* Ga3Al2P2Sb3 (space group #8), on the lattice of Ga3Al2As2Sb3: r²SCAN calculated smallest direct gap 0.575 eV
* HfZrGe2O8 (space group #82), -1.5% uniaxial strain along [001]: GGA-PBEsol calculated smallest direct gap 4.109 eV
* GeBiSb3Te7 (space group #156): LDA (VWN) (remark: doubtful: the gap is so narrow that the bands may be crossed or inverted) calculated smallest direct gap 0.143 eV
* BaSrF4 (space group #123), -1% biaxial strain in the (100) plane: HSE calculated smallest direct gap 8.623 eV
* MgZn3O4 (space group #8): HSE06@PBE calculated smallest direct gap 3.124 eV [observed: MgZn3O4 (alloy, P63mc): band gap = 3.83 eV (film, optical absorption)]
* FeSi-type RuSi (space group #198), +2.4% biaxial strain in the (001) plane: r²SCAN (remark: doubtful: the gap is so narrow that the bands may be crossed or inverted) calculated smallest direct gap 0.337 eV [observed: unstrained RuSi (P213): band gap = 0.26 eV (electrical transport)]
* ScPb2NbO6 (space group #38): LDA calculated smallest direct gap 2.635 eV [observed: ScPb2NbO6 (alloy, Pm-3m): band gap = 3.2 eV (optical absorption edge)]
* NaCl-type AgI: r²SCAN calculated smallest direct gap 3.024 eV [observed: AgI (wurtzite, P63mc): band gap = 2.8 eV (300 K)]
* 15R-ZnS (space group R3m), at 9 GPa: HSE calculated smallest direct gap 3.949 eV [observed: ZnS (zinc blende, F-43m) at ambient pressure: band gap = 3.68 eV (direct, bulk)]
* Co4GeSi3 (space group #146), at 2.5 GPa: B3LYP (remark: doubtful: the step to a band edge, which was taken from another method's bands, may not hold here) calculated smallest direct gap 0.594 eV
* ZrPCl (space group P3m1): GW (G0W0 from PBE) calculated smallest direct gap 2.506 eV
* K2SeO (space group #186), -1.6% uniaxial strain along [0001]: PBE0@PBE calculated smallest direct gap 3.006 eV
* SiGeC14 (space group #44), +1.5% biaxial strain in the (100) plane: HSE06@PBE calculated smallest direct gap 2.190 eV
* BaAg2Se2 (space group #139), -2% biaxial strain in the (001) plane: GGA-PBE calculated smallest direct gap 0.770 eV
* Al2PAs (space group #160), +1% biaxial strain in the (0001) plane, other dimensions held: r2SCAN+D3(BJ) calculated smallest direct gap 2.647 eV
* 3C-SiC: GW (G0W0 from PBE) calculated smallest direct gap 5.592 eV [observed: smallest direct gap = 5.8 eV (3C, X5v-X1c critical point transition, assigned with band calculation, reflectivity)]